r2SCAN+D3(BJ) run on MgCd2ZnS4 (P3m1), neutral S vacancy (next to 1 Mg and 3 Zn), 32-atom cell, from the pure elements finished: formation energy = 4.50 eV
SevenNet-l3i5 (machine-learned potential) run on reidite (ZrSiO4) (I41/a) finished: average volume per atom = 10.2 Å^3/atom; vs measured: volume 10.09 Å³/atom (diffraction)
r2SCAN+D3(BJ) run on Ga3P2As (Cmc21), (110) surface, 11.4 Å film finished: electron affinity (EA) = 3.85 eV
DFT-PBE run on cotunnite-type CaH₂, (010)-oriented surface, t_film = 3.5 Å finished: VBM depth below vacuum = 5.13 eV